Simulation summary

Q: What does HSE06 hybrid DFT give for MgTeO4 (space group P2/c, monoclinic)?
A: The static relative permittivity is 9.6.

Task: estimate the r²SCAN+U, with HSE06's ε∞ result for Fe2Sr3O5 (space group Immm, orthorhombic).
Answer: static relative permittivity 14.0

Q: What does r2SCAN meta-GGA give for h-InYO3?
A: The static relative permittivity is 12.6.
Measurements on InYO3 (P63cm) find a static permittivity of 10 (295 K, impedance spectroscopy).

Task: estimate the HSE06 hybrid DFT result for Ba2NiWO6 (space group Fm-3m).
Answer: static relative permittivity 20.7
Experimentally, Ba(Ni0.5W0.5)O3 (alloy, Fm-3m) has a static permittivity of 18.1 (ceramic, at 8.22 GHz).